Computed values

formula	symmetry	system	method	computed bandgap energy [eV]	experimental value
AlBN2	P-4m2	+1.5% shear strain between [001] and [100]	GW (G0W0@PBE)	4.03	-
rhombohedral BaTiO3	R3m	at 7.5 GPa	DFT-HSE06	3.40	BaTiO3 (P4mm) at ambient pressure: band gap 3.2 eV
B4 magnesium monoxide	-	-	DFT-PBE	3.49	MgO (Fm-3m): band gap 7.8 eV
Rb2HgO2	I4/mmm	-	DFT-PBE	2.24	-
CdCl2-type cadmium dibromide	-	+4.5% uniaxial strain along [11-20], other dimensions held	r2SCAN+D3(BJ)	3.24	unstrained CdBr2 (R-3m): band gap 4.5 eV
wurtzite aluminum monophosphide	P6_3mc	-	DFT-PBE	1.96	AlP (F-43m): band gap 2.5 eV (4 K, excitonic edge of the indirect gap)
marcasite ferrous disulfide	-	+1.5% uniaxial strain along [001]	DFT (LDA)	0.89	-
vacancy-ordered double perovskite cesium hexachloroplatinate(IV)	-	-	DFT-r2SCAN	2.27	optical gap 2.16 eV (powder)
gallium(III) antimonide	-	-	B3LYP	1.01	band gap 0.68 eV (zinc-blende, direct)
InGaAlP3	P3m1	+2.4% uniaxial strain along [0001], other dimensions held	HSE06@PBE	1.82	-
tetragonal strontium acetylide	I4/mmm	-1% uniaxial strain along [110]	PBE0@PBE	3.63	-
KYS2	R-3m	-1.5% biaxial strain in the (0001) plane	HSE06@PBE	3.24	KYS2 (R-3m): band gap 4.01 eV (doped, band edge in photoluminescence excitation)